DFT results

At the PET-OMAD-S (machine-learned potential) level, AuPdSb8 (C222, no. 21) shows an E_form of 0.01 eV per atom.
At the LDA level, BiSbSe2 (P3m1, no. 156) shows an E_form of -0.23 eV per atom.
At the PBE+D3(BJ) level, Bi6TeSe5 (P3m1) shows an E_form of -0.30 eV per atom.
At the PET-OMat-S+D3(BJ) (machine-learned potential) level, PbTiBr6 (R3) shows an E_form of -1.34 eV per atom.
At the PBE level, Mn9NdSi2 (I41/amd, no. 141) shows an E_form of -0.12 eV per atom.
At the LDA level, InSc3BN5 (I4mm, no. 107) (remark: doubtful: it includes the strain energy of another functional's geometry) shows an E_form of -1.16 eV per atom.
At the r²SCAN level, HfSiO4 (F222) (remark: doubtful: it includes the strain energy of another functional's geometry) shows an E_form of -3.27 eV per atom. Experiment gives HfSiO4 (hafnon (zircon structure), I41/amd) a formation enthalpy of -2050.6 kJ/mol (298 K, drop solution calorimetry).
At the PBE level, Ti3Zr3Hf2N8 (P2/m, no. 10) (remark: doubtful: it includes the strain energy of another functional's geometry) shows an E_form of -1.68 eV per atom.
At the revPBE level, Al4NiCo2Mn (Cmmm, no. 65) (Cmmm ordered phase, 71% dissimilar pairs) (remark: doubtful: it includes the strain energy of another functional's geometry) shows an E_form of -0.46 eV per atom.
According to PET-OMat-S (machine-learned potential), RhPt2Ni (P3m1) has an E_form of 0.03 eV per atom.
At the PBE level, RuMo (P-6m2, no. 187) shows an E_form of 0.07 eV per atom.
At the PBEsol level, CrNbP (Pnma, no. 62) (remark: doubtful: it includes the strain energy of another functional's geometry) shows an E_form of -0.78 eV per atom.
At the PBEsol level, LaBiIn2O6 (P-3m1) shows an E_form of -2.01 eV per atom.
At the PBEsol level, SnSi7C8 (P3m1) shows an E_form of -0.07 eV per atom.
According to PBE+D3(BJ), beta-GaSe (P63/mmc, no. 194) has an E_form of -0.56 eV per atom. Measurements on GaSe (P-6m2) find a formation enthalpy of -159 kJ/mol (298 K).
At the r²SCAN level, Ba2PbSnO6 (P4/mmm) (remark: doubtful: it includes the strain energy of another functional's geometry) shows an E_form of -2.21 eV per atom.
According to rVV10, W2SeTe3 (P-6m2) (P3m1 order with 0% unlike pairs) has an E_form of -0.07 eV per atom.
At the r²SCAN level, NiMo (Pm-3m) shows an E_form of 0.34 eV per atom.
At the LDA level, SnPN3 (Amm2, no. 38) shows an E_form of -0.36 eV per atom.
At the PW91 level, cubic BaTiO3 (Pm-3m) shows an E_form of -3.20 eV per atom. When BaTiO3 (P4mm) is measured, the formation enthalpy is -1659.8 kJ/mol (298 K).
According to PW91, In4PAs3 (I-42m) (remark: doubtful: it includes the strain energy of another functional's geometry) has an E_form of -0.23 eV per atom.
According to PBEsol, rhombohedral NbLiO3 (R3c, no. 161) (initially R3c) (remark: doubtful: it includes the strain energy of another functional's geometry) has an E_form of -2.55 eV per atom. Experimentally, NbLiO3 (R3c) has a formation enthalpy of -1365.2 kJ/mol (hexagonal, 298 K).
At the PBEsol level, NbBiO4 (Cmmm, no. 65) shows an E_form of -2.02 eV per atom.
At the PBEsol level, Zn4SnSiO8 (C2/m) shows an E_form of -1.79 eV per atom.